{"formula": "BeAg5F4", "sg": "P4/n, tetragonal", "xc": "DFT-r2SCAN", "formation energy [eV atom⁻¹]": -1.46}
{"formula": "CsYHgSe3", "sg": "Cmcm", "xc": "DFT-PBE", "formation energy [eV atom⁻¹]": -1.25}
{"formula": "Mg2SiO4", "sg": "Fd-3m, cubic", "experimental value": "formation enthalpy -2130 kJ/mol (298.15 K)", "xc": "DFT-PBE", "formation energy [eV atom⁻¹]": -2.73}
{"formula": "ReO2", "sg": "P42/mnm", "experimental value": "ReO2 (phase not stated): formation enthalpy -432.9 kJ/mol (298 K)", "xc": "DFT-r2SCAN", "formation energy [eV atom⁻¹]": -1.50}